Within PBE+D3(BJ), 2H-SnS2 (-2.25% [1-100] uniaxial strain, lateral dimensions fixed) is found to have a calculated smallest direct gap of 1.869 eV. Measurements on unstrained SnS2 (CdI2 type, P-3m1) find a smallest direct gap of 2.88 eV (single crystal, forbidden direct transitions, optical absorption). Within rSCAN, Zn2CaP2 [No. 164] (P = 20 GPa) is found to have a calculated smallest direct gap of 1.854 eV. wurtzite MgO [P63mc] was studied in hybrid DFT (HSE06), where its calculated smallest direct gap equals 5.095 eV. In the lab, MgO (Fm-3m) shows a band gap of 7.8 eV. tetragonal BaO2 [I4/mmm] (+3% shear strain between [110] and [001]) was studied in GW (G0W0 from PBE), where its calculated smallest direct gap equals 3.927 eV. BN [F-43m] (+2.4% uniaxial strain along [110], other dimensions held) was studied in HSE03, where its calculated smallest direct gap equals 9.860 eV. When BN (hexagonal (layered), P63/mmc) is measured, the smallest direct gap is 6.42 eV (film, 300 K, photocurrent excitation spectroscopy). 2H-SiC [No. 186] was studied in PBE0@PBE, where its calculated smallest direct gap equals 5.731 eV. When SiC (cubic, F-43m) is measured, the smallest direct gap is 6.0 eV (300 K). Within PBE0@PBE, alpha-GeTe ((0001) biaxial strain, ε_∥ = +2%, ε_⊥ = 0) is found to have a calculated smallest direct gap of 1.628 eV. GeSiO4 [No. 65] (using the SnSiO4 cell parameters) was studied in DFT (PBE), where its calculated smallest direct gap equals 0.770 eV. zinc-blende CdSe (P = 1 GPa) was studied in hybrid DFT (HSE06), where its calculated smallest direct gap equals 1.281 eV. Experimentally, CdSe (zincblende, F-43m) at ambient pressure has a band gap of 1.7 eV (300 K). Na2Te [No. 225] was studied in optB88-vdW, where its calculated smallest direct gap equals 2.167 eV. Within hybrid DFT (HSE06), rock-salt LiH (P = 5 GPa) is found to have a calculated smallest direct gap of 3.963 eV. Within DFT (r2SCAN), B2NP [No. 115] ((001)-plane biaxial strain: -0.5%) is found to have a calculated smallest direct gap of 1.568 eV.